DFT results

rhombohedral cesium gold chloride Cs<sub>2</sub>AuCl (space group R3m); PET-MAD-S 1.6 (machine-learned potential) (remark: without LO-TO splitting); top optical phonon 114 cm⁻¹
rhombohedral ordered Cd<sub>0.2</sub>Zn<sub>0.8</sub>O (space group R3m), +1% biaxial strain in the (0001) plane; DFT-r2SCAN (remark: without LO-TO splitting); top optical phonon 576 cm⁻¹
orthorhombic SiS<sub>2</sub>, +1.5% uniaxial strain along [100]; optPBE-vdW (remark: without LO-TO splitting); top optical phonon 594 cm⁻¹ [experimental value: unstrained SiS2 (bulk chain structure of edge-sharing tetrahedra, Ibam): highest zone-centre phonon 630 cm⁻¹ (Raman)]
hexagonal CoPd<sub>5</sub> intermetallic (space group P-62m); DFT-r2SCAN (remark: doubtful: the result may have an error that comes from the set-up or the analysis; without LO-TO splitting); top optical phonon 196 cm⁻¹
orthorhombic Ca<sub>2</sub>MgPAs (space group Cmc2<sub>1</sub>), +0.8% biaxial strain in the (010) plane; DFT-PBEsol (remark: without LO-TO splitting); top optical phonon 346 cm⁻¹
HfZrNbTe6 (space group P3m1); r2SCAN+rVV10 (remark: without LO-TO splitting); top optical phonon 238 cm⁻¹
monoclinic Y<sub>2</sub>Si<sub>2</sub>Se<sub>7</sub> (space group C2/m); BEEF-vdW (remark: without LO-TO splitting); top optical phonon 405 cm⁻¹
NaCaLaBr6 (space group P3), on the lattice of NaSrLaBr6; DFT-r2SCAN (remark: without LO-TO splitting); top optical phonon 142 cm⁻¹
CrB-type ScSi, at 5 GPa; DFT-HSE06 (remark: without LO-TO splitting); top optical phonon 427 cm⁻¹
tetragonal calcium carbide CaC<sub>2</sub> (space group P4<sub>2</sub>/mnm); DFT (LDA) (remark: without LO-TO splitting); top optical phonon 1952 cm⁻¹ [experimental value: CaC2 (I4/mmm): highest zone-centre phonon 1860 cm⁻¹ (powder)]
Ta2W2Cu (space group I4/mmm); DFT-HSE06 (remark: without LO-TO splitting); top optical phonon 205 cm⁻¹
tetragonal lead zirconium oxide Pb<sub>4</sub>Zr<sub>3</sub>O<sub>10</sub> (space group I4/mmm); DFT-PBEsol (remark: without LO-TO splitting); top optical phonon 730 cm⁻¹
full-Heusler TiFe<sub>2</sub>Sn, +1.8% shear strain between [001] and [110]; DFT-PBEsol (remark: without LO-TO splitting); top optical phonon 275 cm⁻¹
rhombohedral Bi<sub>2</sub>Sb<sub>2</sub>S<sub>3</sub>Te<sub>3</sub> (space group R-3m); rVV10 (remark: without LO-TO splitting); top optical phonon 226 cm⁻¹
CdHgZn2Se4 (space group P3m1), at 4 GPa; Stillinger-Weber (force field) (remark: without LO-TO splitting); top optical phonon 340 cm⁻¹
cubic molybdenum arsenide Mo<sub>3</sub>As (space group Pm-3n); DFT-PBEsol (remark: without LO-TO splitting); top optical phonon 288 cm⁻¹
orthorhombic Cu<sub>3</sub>Ge, +3% biaxial strain in the (010) plane; DFT-r2SCAN (remark: without LO-TO splitting); top optical phonon 212 cm⁻¹
trigonal Sr<sub>2</sub>CN<sub>2</sub>F<sub>2</sub> (space group P-3m1), -1% uniaxial strain along [1-100]; DFT-r2SCAN (remark: without LO-TO splitting); top optical phonon 2123 cm⁻¹
monoclinic Ca<sub>2</sub>CdIBr<sub>5</sub> (space group Cm), +2.4% uniaxial strain along [010], other dimensions held; PET-OMAD-S+D3(BJ) (machine-learned potential) (remark: without LO-TO splitting); top optical phonon 234 cm⁻¹
rhombohedral ordered InP<sub>0.25</sub>Sb<sub>0.75</sub> (space group R3m), -1.5% biaxial strain in the (0001) plane; DFT-r2SCAN (remark: without LO-TO splitting); top optical phonon 300 cm⁻¹
CaAuAlSi2 (space group #119); HSE12s (remark: without LO-TO splitting); top optical phonon 467 cm⁻¹
hexagonal BP (space group P-6m2), -3% uniaxial strain along [1-100], other dimensions held; rVV10 (remark: without LO-TO splitting); top optical phonon 1019 cm⁻¹ [experimental value: unstrained BP (zinc blende, F-43m): highest zone-centre phonon 794 cm⁻¹ (300 K, Raman scattering)]
Sr2Ag (space group Pnnm); MACE-MPA-0 (machine-learned potential) (remark: without LO-TO splitting); top optical phonon 115 cm⁻¹
monoclinic PbZnSeTe (space group Cc); DFT-PBEsol (remark: without LO-TO splitting); top optical phonon 209 cm⁻¹